{"formula": "Ni4 Te1 Zr1", "sg": "F-43m, cubic", "xc": "DFT (r2SCAN)", "largest atomic magnetic moment [μ_B]": 0.45, "saturation magnetic polarisation J_s [T]": 0.26, "abs(P(E_F)) [%]": 8, "energetic preference for ferromagnetism over the lowest-lying alternative ordering [meV per magnetic atom]": 8}
{"formula": "Co3 Mn2 Ni1 Si2", "sg": "P4/nmm, tetragonal", "xc": "DFT (r2SCAN)", "largest atomic magnetic moment [μ_B]": 3.34, "saturation magnetic polarisation J_s [T]": 1.36, "abs(P(E_F)) [%]": 55, "energetic preference for ferromagnetism over the lowest-lying alternative ordering [meV per magnetic atom]": 28}
{"formula": "Fe1 H1 Ni1", "sg": "P4/mmm, tetragonal", "xc": "DFT (r2SCAN)", "largest atomic magnetic moment [μ_B]": 2.56, "saturation magnetic polarisation J_s [T]": 1.63, "abs(P(E_F)) [%]": 28, "energetic preference for ferromagnetism over the lowest-lying alternative ordering [meV per magnetic atom]": 81}
{"formula": "Ba4 Fe3 O10", "sg": "C2/m, monoclinic", "xc": "r2SCAN+U", "largest atomic magnetic moment [μ_B]": 3.65, "saturation magnetic polarisation J_s [T]": 0.00}
{"formula": "As1 Co2 Mn1", "sg": "I-4, tetragonal", "xc": "DFT (r2SCAN)", "remark": "the magnetic order is undecided", "largest atomic magnetic moment [μ_B]": 3.48, "saturation magnetic polarisation J_s [T]": 0.00, "abs(P(E_F)) [%]": 0.0, "energetic preference for ferromagnetism over the lowest-lying alternative ordering [meV per magnetic atom]": -1}
{"formula": "Cl6 Fe3 O1", "sg": "P-1, triclinic", "xc": "r2SCAN+U+rVV10", "largest atomic magnetic moment [μ_B]": 3.59, "saturation magnetic polarisation J_s [T]": 0.00, "energetic preference for ferromagnetism over the lowest-lying alternative ordering [meV per magnetic atom]": -126.3}
{"formula": "lithium cobalt fluorosulfate (LiCo(SO4)F)", "sg": "P-1, triclinic", "xc": "DFT (r2SCAN)", "remark": "the magnetic order is undecided", "largest atomic magnetic moment [μ_B]": 2.59, "saturation magnetic polarisation J_s [T]": 0.40, "energetic preference for ferromagnetism over the lowest-lying alternative ordering [meV per magnetic atom]": -8}
{"formula": "Ca2 Ni1 O6 U1", "sg": "R3, rhombohedral", "xc": "r2SCAN+U", "largest atomic magnetic moment [μ_B]": 1.70, "saturation magnetic polarisation J_s [T]": 0.00, "energetic preference for ferromagnetism over the lowest-lying alternative ordering [meV per magnetic atom]": -1}
{"formula": "quadruple perovskite CaCu3Cr4O12", "xc": "DFT (r2SCAN)", "largest atomic magnetic moment [μ_B]": 1.96, "saturation magnetic polarisation J_s [T]": 0.00, "abs(P(E_F)) [%]": 0.0, "energetic preference for ferromagnetism over the lowest-lying alternative ordering [meV per magnetic atom]": -60}
{"formula": "Cl7 Cs1 V1 W1", "sg": "P4_2/mmc, tetragonal", "xc": "r2SCAN+rVV10", "largest atomic magnetic moment [μ_B]": 2.29, "saturation magnetic polarisation J_s [T]": 0.03, "abs(P(E_F)) [%]": 13, "energetic preference for ferromagnetism over the lowest-lying alternative ordering [meV per magnetic atom]": -28}
{"formula": "CoMo2N3", "sg": "P-31m", "xc": "DFT (r2SCAN)", "largest atomic magnetic moment [μ_B]": 2.25, "saturation magnetic polarisation J_s [T]": 0.00, "abs(P(E_F)) [%]": 0.0, "energetic preference for ferromagnetism over the lowest-lying alternative ordering [meV per magnetic atom]": -13}
{"formula": "Ni4 O19 Rb11 Te3", "sg": "P1, triclinic", "xc": "r2SCAN+U", "remark": "the magnetic order is undecided", "largest atomic magnetic moment [μ_B]": 1.70, "saturation magnetic polarisation J_s [T]": 0.06, "abs(P(E_F)) [%]": 100, "energetic preference for ferromagnetism over the lowest-lying alternative ordering [meV per magnetic atom]": -1}
{"formula": "AgWF8", "sg": "P63mc", "xc": "r2SCAN+U", "largest atomic magnetic moment [μ_B]": 0.38, "saturation magnetic polarisation J_s [T]": 0.00, "energetic preference for ferromagnetism over the lowest-lying alternative ordering [meV per magnetic atom]": -44}
{"formula": "3R-silver chromite", "xc": "r2SCAN+U", "largest atomic magnetic moment [μ_B]": 2.47, "saturation magnetic polarisation J_s [T]": 0.00, "energetic preference for ferromagnetism over the lowest-lying alternative ordering [meV per magnetic atom]": -4}
{"formula": "La2CuCoO6", "sg": "R-3", "xc": "r2SCAN+U", "largest atomic magnetic moment [μ_B]": 2.79, "saturation magnetic polarisation J_s [T]": 0.20, "energetic preference for ferromagnetism over the lowest-lying alternative ordering [meV per magnetic atom]": 247}
{"formula": "Ir1 Ni1 O6 Pb2", "sg": "C2/m, monoclinic", "xc": "DFT (r2SCAN)", "largest atomic magnetic moment [μ_B]": 1.62, "saturation magnetic polarisation J_s [T]": 0.00, "abs(P(E_F)) [%]": 0.0, "energetic preference for ferromagnetism over the lowest-lying alternative ordering [meV per magnetic atom]": -36}
{"formula": "RbMn2Be2P3", "sg": "P4mm", "xc": "r2SCAN+rVV10", "largest atomic magnetic moment [μ_B]": 3.55, "saturation magnetic polarisation J_s [T]": 0.00, "energetic preference for ferromagnetism over the lowest-lying alternative ordering [meV per magnetic atom]": -344}
{"formula": "Fe2 Na1 O3", "sg": "P-3m1, trigonal", "xc": "DFT (r2SCAN)", "largest atomic magnetic moment [μ_B]": 3.59, "saturation magnetic polarisation J_s [T]": 0.00, "abs(P(E_F)) [%]": 0.0, "energetic preference for ferromagnetism over the lowest-lying alternative ordering [meV per magnetic atom]": -14}
{"formula": "double perovskite strontium yttrium ruthenate", "xc": "DFT (r2SCAN)", "largest atomic magnetic moment [μ_B]": 1.60, "saturation magnetic polarisation J_s [T]": 0.00, "energetic preference for ferromagnetism over the lowest-lying alternative ordering [meV per magnetic atom]": -36, "observed": "ordered moment 1.96 μB (powder, for Ru, neutron diffraction)"}
{"formula": "I6 K2 Os1", "sg": "P2_1/c, monoclinic", "xc": "DFT-PBE", "largest atomic magnetic moment [μ_B]": 1.24, "saturation magnetic polarisation J_s [T]": 0.06, "abs(P(E_F)) [%]": 100, "energetic preference for ferromagnetism over the lowest-lying alternative ordering [meV per magnetic atom]": 11}
{"formula": "Li1 Mn1 O5 V1", "sg": "P-1, triclinic", "xc": "DFT-PBEsol", "largest atomic magnetic moment [μ_B]": 2.10, "saturation magnetic polarisation J_s [T]": 0.00, "energetic preference for ferromagnetism over the lowest-lying alternative ordering [meV per magnetic atom]": -108}
{"formula": "Co1 Mn1 O6 Se2", "sg": "P2_1/c, monoclinic", "xc": "r2SCAN+U", "largest atomic magnetic moment [μ_B]": 4.24, "saturation magnetic polarisation J_s [T]": 0.00, "energetic preference for ferromagnetism over the lowest-lying alternative ordering [meV per magnetic atom]": -13}
{"formula": "Gd1 Mg2 Tl5", "sg": "P4/mmm, tetragonal", "xc": "DFT (r2SCAN)", "largest atomic magnetic moment [μ_B]": 7.34, "saturation magnetic polarisation J_s [T]": 0.43, "abs(P(E_F)) [%]": 5, "energetic preference for ferromagnetism over the lowest-lying alternative ordering [meV per magnetic atom]": 0.1}
{"formula": "Rb2LiWCl6", "sg": "P4/mmm", "xc": "r2SCAN+U+rVV10", "largest atomic magnetic moment [μ_B]": 1.86, "saturation magnetic polarisation J_s [T]": 0.00, "energetic preference for ferromagnetism over the lowest-lying alternative ordering [meV per magnetic atom]": -94}